Simulation summary

* trigonal Sc<sub>2</sub>GaN<sub>3</sub> (P-3m1), under uniaxial strain of -2.4% in the [11-20] direction, other dimensions fixed: PBEsol calculated smallest direct gap 1.729 eV
* cubic aluminum arsenide (Fm-3m), using the AlP cell parameters: PBEsol B<sub>0</sub> 151 GPa [experiment: unstrained AlAs (cubic, F-43m): bulk modulus 78 GPa]
* orthorhombic NaMgHBr<sub>2</sub> (Pmmm): MACE-MPA-0 (machine-learned potential) volume 21.5 Å³/atom
* orthorhombic Pb<sub>7</sub>SnS<sub>4</sub>Se<sub>4</sub> (Cmmm): r²SCAN formation enthalpy -0.65 eV per atom
* CrB-type tungsten monoboride: MACE-MPA-0 (machine-learned potential) volume 10.4 Å³/atom [experiment: WB (I41/amd): volume 10.27 Å³/atom (diffraction)]
* monoclinic Sn<sub>3</sub>SiO<sub>8</sub> (P2/m), external pressure of 5 GPa: r²SCAN largest Si–ligand distance in the first coordination shell 1.913 Å, volumetric strain -2.070 %
* hexagonal Hf<sub>2</sub>N<sub>2</sub>S (P6<sub>3</sub>/mmc), under biaxial strain of -4.5% in the (0001) plane, other dimensions fixed: HSE06@PBE calculated smallest direct gap 3.164 eV
* Hf2ZrS4Se2, sheet: PBEsol electron affinity 5.16 eV
* orthorhombic Sc<sub>2</sub>InAlN<sub>4</sub> (Cmmm), uniaxial strain ε = +2% along [100]: MACE-MPA-0 (machine-learned potential) volume 11.3 Å³/atom
* monoclinic Sn<sub>4</sub>S<sub>5</sub>Se<sub>3</sub> (Cm): MACE-MPA-0+D3(BJ) (machine-learned potential) (remark: without LO-TO splitting) top zone-centre optical mode 322 1/cm
* cubic CdCo<sub>3</sub>O<sub>4</sub> (Pm-3m): PBEsol (remark: not the ground state) volume 10.3 Å³/atom
* orthorhombic SnHfS<sub>3</sub> (Pnma), under uniaxial strain of -3% in the [010] direction, other dimensions fixed: HSEsol calculated smallest direct gap 1.313 eV
* monoclinic InAlB<sub>2</sub>N<sub>4</sub> (Pm): r²SCAN electron band mass 0.37 m0
* trigonal Sc<sub>2</sub>InN<sub>3</sub> (P-3m1): GW (G0W0@PBE) calculated smallest direct gap 3.099 eV
* orthorhombic Cu<sub>6</sub>AlGe (Pmm2): SevenNet-l3i5 (machine-learned potential) formation enthalpy -0.11 eV per atom
* RbLiO (P63/mmc): optB88-vdW calculated smallest direct gap 2.311 eV
* monoclinic AuNaTe<sub>4</sub> (P2/c), external pressure of 8 GPa: r²SCAN calculated smallest direct gap 0.560 eV
* orthorhombic MnFe<sub>2</sub>CoNi<sub>8</sub> (Pmm2), ε<sub>biax</sub> = +1.6% in the (010) plane: r²SCAN magnetic moment per atom 1.41 μ_B/atom
* rhombohedral LuAl<sub>3</sub>O<sub>6</sub> (R3): HSE06@PBE calculated band gap E<sub>g</sub> 7.07 eV
* monoclinic HfCoNi<sub>2</sub>Si<sub>4</sub> (Pm): r²SCAN average DOS within approximately ±0.2 eV of the Fermi level 0.475 states/eV per atom
* calcite-type iron borate (R-3c), FM: HSE03 largest local spin magnetic moment μ<sub>spin</sub> 4.298 μ_B [experiment: FeBO3 (R-3c): ordered moment 4.7 μB (for Fe, 77 K)]
* h-boron nitride, uniaxial strain ε = -0.75% along [1-100]: LDA electron band mass 0.53 m0
* cubic Li<sub>2</sub>RhGa (F-43m): PBE average DOS within approximately ±0.2 eV of the Fermi level 0.326 states/eV per atom, Fermi-surface average of v<sub>F</sub> 7.868 10⁵ m/s
* hexagonal-diamond germanium: PBE+rVV10L volume 23.9 Å³/atom [experiment: Ge (Fd-3m): volume 22.64 Å³/atom (298 K, diffraction)]